[RPBE] orthorhombic Pb2BiNbO6 in Amm2, orthorhombic, under biaxial strain of -1% in the (010) plane (remark: doubtful: it relaxed to a cell whose proportions differ from the given one's by over 8%): mean electron effective mass = 0.51 m_e
[DFT-PBEsol] orthorhombic ordered Sn0.25Ge0.25Si0.5O2 in Imm2, orthorhombic, P = 15 GPa: theoretical band gap = 3.2 eV
[DFT-PBEsol] WMo in Imma, -1.2% uniaxial strain along [010]: longest distance from W to its first shell of neighbours = 2.733 Å, mean transverse strain = 0.372 %
[PET-OMat-S (machine-learned potential)] rhombohedral TiCrCN in R3m, rhombohedral (remark: not the ground state): shear modulus (Hill average) = 105.2 GPa, Young's modulus (Hill average) = 271.7 GPa, elastic constant C11 = 375.8 GPa, elastic constant C12 = 147.6 GPa, elastic constant C13 = 124.3 GPa, elastic constant C33 = 405.7 GPa
[GW (G₀W₀@PBE)] cubic LaAlO3 in Pm-3m, +0.75% biaxial strain in the (001) plane: theoretical band gap = 4.6 eV; vs lab value: unstrained LaAlO3 (amorphous): band gap = 5.6 eV
[DFT-PBEsol] tetragonal CoCuAl2 in P4/mmm, tetragonal: density of states within about 0.2 eV of the Fermi level = 0.444 states/eV per atom, mean Fermi velocity = 4.796 10⁵ m/s, spin polarisation near the Fermi level = 2.75 %, largest spin moment on one atom = 0.349 μB
[DFT (LDA)] h-BN in P63/mmc, +3% uniaxial strain along [0001]: volume = 9 Å³/atom; vs lab value: unstrained BN (P63/mmc): volume = 9.04 Å³/atom (diffraction)
[DFT-PBEsol] rhombohedral ordered InP0.5Sb0.5 in R-3m, rhombohedral, under biaxial strain of +1% in the (0001) plane: strain normal to the (0001) plane = -1.047 %
[DFT-PBE] orthorhombic Nb2CN in Imma, orthorhombic (remark: doubtful): density of states within about 0.4 eV of the Fermi level = 0.435 states/eV per atom
[DFT-PBE] orthorhombic V2TaMoO8 in Cmmm, orthorhombic, [100] axis strained uniaxially by -2.25%: longest distance from Mo to its first shell of neighbours = 2.036 Å, mean transverse strain = 0.635 %
[GW (G₀W₀@PBE)] tetragonal InBP2 in P-4m2, tetragonal, biaxially strained by +3% in the (001) plane, cell otherwise fixed: theoretical band gap = 0.8 eV
[CHGNet 0.3.0 (machine-learned potential)] wurtzite AlAs, [1-100] axis strained uniaxially by +1.5%: lowest optical phonon at the zone centre (negative if imaginary) = 57.54 cm⁻¹